Simulation summary

Calculations on Cu3Au-type Pt₃Sc with AM05 yield a heat of formation of -1.05 eV per atom. In the lab, it shows a formation enthalpy of -380 kJ/mol, or -0.98 eV/atom.
Calculations on perovskite GaNdO₃ with revPBE yield a heat of formation of -2.43 eV per atom.
With LAK, we obtain for AlBr3 in P21/c a heat of formation of -1.21 eV per atom. Measurements on AlBr3 (P21/c) find a formation enthalpy of -122.16 kcal/mol (298 K).
Calculations on thenardite-type Cd₂O₄Si with GGA-PBE yield a heat of formation of -1.82 eV per atom.
Calculations on cubic FeO₄V₂ with vdW-DF2 yield a heat of formation of -2.26 eV per atom.
Calculations on CoSnTi in F4̄3m with GGA-PBEsol yield a heat of formation of -0.36 eV per atom.
With vdW-DF3-opt2, we obtain for melilite-type CdGe₂OS₆Sr₂ a heat of formation of -1.30 eV per atom.
Calculations on P₂S₆Sn in R3 with rev-vdW-DF2 yield a heat of formation of -0.30 eV per atom.
With PBE+D3, we obtain for Ni4B3 in Pnma a heat of formation of -0.32 eV per atom. Experiment gives it a formation enthalpy of -179.1 kJ/mol (orthorhombic, 298 K).
With HSE06, corrected for spin-orbit coupling, we obtain for half-Heusler MnNiSb in F-43m a heat of formation of -0.44 eV per atom.
Calculations on delta-NNb with optB88-vdW yield a heat of formation of -1.16 eV per atom. When NNb (phase not stated) is measured, the formation enthalpy is -236.4 kJ/mol (298.15 K).
Calculations on CuGa₃K₂Se₆ in C2/c with optB86b-vdW yield a heat of formation of -0.81 eV per atom.